NaCuS (P4/nmm) (+3% biaxial strain in the (001) plane, other dimensions held) was studied in GGA-PBEsol (remark: without LO-TO splitting), where its top optical phonon equals 252 cm⁻¹.

Within PET-MAD-S 1.6+D3(BJ) (machine-learned potential), Ga2TeSe (P-6m2) (remark: without LO-TO splitting) is found to have a top optical phonon of 304 cm⁻¹.

VNbO4 (P-4m2) was studied in GGA-PBEsol (remark: without LO-TO splitting), where its top optical phonon equals 679 cm⁻¹.

Within r²SCAN, orthorhombic ruthenium diboride (under biaxial strain of +0.8% in the (001) plane) (remark: without LO-TO splitting) is found to have a top optical phonon of 801 cm⁻¹.

Within SevenNet-l3i5+D3(BJ) (machine-learned potential), InGaPSb (Pmm2) (+1.2% biaxial strain in the (100) plane) (remark: without LO-TO splitting) is found to have a top optical phonon of 329 cm⁻¹.

Within GGA-PBE, BaPbTi2O6 (I4mm) (+1% biaxial strain in the (110) plane) (remark: without LO-TO splitting) is found to have a top optical phonon of 787 cm⁻¹.

Within GGA-PBEsol, CdZnS2 (P-4m2) (+2.25% equibiaxial strain in (001), other strain components zero) (remark: without LO-TO splitting) is found to have a top optical phonon of 286 cm⁻¹.

ScNbO4 (scandium niobate) (P-4m2) (external pressure of 6 GPa) was studied in GGA-PBEsol (remark: without LO-TO splitting), where its top optical phonon equals 681 cm⁻¹.

Within PET-OMat-S+D3(BJ) (machine-learned potential), Sc3Y2N5 (I4/mmm) (remark: without LO-TO splitting) is found to have a top optical phonon of 642 cm⁻¹.

Within r²SCAN, Mg3SeTe2 (Imm2) (under biaxial strain of +1.5% in the (010) plane) (remark: without LO-TO splitting) is found to have a top optical phonon of 280 cm⁻¹.

Within r²SCAN, ScGaBiAlO6 (R3) (remark: without LO-TO splitting) is found to have a top optical phonon of 709 cm⁻¹.

Within PET-MAD-S 1.6 (machine-learned potential), hexagonal tantalum diboride (+3.38% shear deformation between [11-20] and [1-100]) (remark: without LO-TO splitting) is found to have a top optical phonon of 871 cm⁻¹.

Within GGA-PBEsol, InAl5N6 (P3m1) (at 5 GPa) (remark: without LO-TO splitting) is found to have a top optical phonon of 862 cm⁻¹.

Within PET-OMat-S+D3(BJ) (machine-learned potential), InSbSeTe2 (R3m) (remark: without LO-TO splitting) is found to have a top optical phonon of 173 cm⁻¹.

LiCoSc2 (Fm-3m) was studied in SevenNet-0 (machine-learned potential) (remark: without LO-TO splitting), where its top optical phonon equals 375 cm⁻¹.

RuSi2 (Fm-3m) was studied in revPBE (remark: without LO-TO splitting), where its top optical phonon equals 244 cm⁻¹.

Au2GeP2 (Cmcm) was studied in GGA-PBE (remark: without LO-TO splitting), where its top optical phonon equals 543 cm⁻¹.

Within PET-MAD-S 1.6 (machine-learned potential), Cd6S4SeTe (P3m1) (remark: without LO-TO splitting) is found to have a top optical phonon of 292 cm⁻¹.

Within MACE-MPA-0 (machine-learned potential), WAs2 (P63/mmc) (remark: without LO-TO splitting) is found to have a top optical phonon of 280 cm⁻¹.

Within PET-OMat-S (machine-learned potential), InGaN2 (P3m1) (under biaxial strain of -1% in the (10-10) plane) (remark: without LO-TO splitting) is found to have a top optical phonon of 633 cm⁻¹.

Ga3AlAs4 (P3m1) (+1.5% [0001] uniaxial strain, lateral dimensions fixed) was studied in MACE-MPA-0+D3(BJ) (machine-learned potential) (remark: without LO-TO splitting), where its top optical phonon equals 338 cm⁻¹.

Within GGA-PBEsol, an isolated sheet of WSSe (in-plane εxx = εyy = -1.6%) (remark: without LO-TO splitting) is found to have a top optical phonon of 425 cm⁻¹.

MnFe2Co (P-6m2) was studied in MEAM (force field) (remark: without LO-TO splitting), where its top optical phonon equals 293 cm⁻¹.

NbTaW2 (Cmm2) was studied in PET-OMat-S (machine-learned potential) (remark: without LO-TO splitting), where its top optical phonon equals 202 cm⁻¹.

Within PET-MAD-S 1.6 (machine-learned potential), Ru2PS2Br (P21) (remark: without LO-TO splitting) is found to have a top optical phonon of 453 cm⁻¹.

calcite-type InBO3 (R-3c) was studied in GGA-PBEsol (remark: without LO-TO splitting), where its top optical phonon equals 1222 cm⁻¹.

SrCeO3 (strontium cerate) (P3m1) (under biaxial strain of -2% in the (0001) plane) was studied in GGA-PBE (remark: without LO-TO splitting), where its top optical phonon equals 497 cm⁻¹.

cubic SrTiO3 (Pm-3m) (+2.4% biaxial strain in the (110) plane, other dimensions held) was studied in GGA-PBEsol (remark: without LO-TO splitting), where its top optical phonon equals 501 cm⁻¹. Experiment gives unstrained SrTiO3 (cubic perovskite, Pm-3m) a highest zone-centre phonon of 546.1 cm⁻¹ (single crystal, 300 K, FTIR reflectivity).

Within r²SCAN, SnS2 (tin disulfide) (I-42d) (remark: without LO-TO splitting) is found to have a top optical phonon of 357 cm⁻¹. In experiments on SnS2 (P-3m1), the highest zone-centre phonon is 339 cm⁻¹ (single crystal, room-temperature far-infrared reflectivity).

SnGeO4 (Cmmm) (-1.2% uniaxial strain along [010]) was studied in PBE+D3 (remark: without LO-TO splitting), where its top optical phonon equals 754 cm⁻¹.

Sn2PbSi2 (R3m) was studied in SevenNet-0 (machine-learned potential) (remark: without LO-TO splitting), where its top optical phonon equals 316 cm⁻¹.

Within r²SCAN, AlGaN2 (P3m1) (-3% biaxial strain in the (11-20) plane) (remark: without LO-TO splitting) is found to have a top optical phonon of 760 cm⁻¹.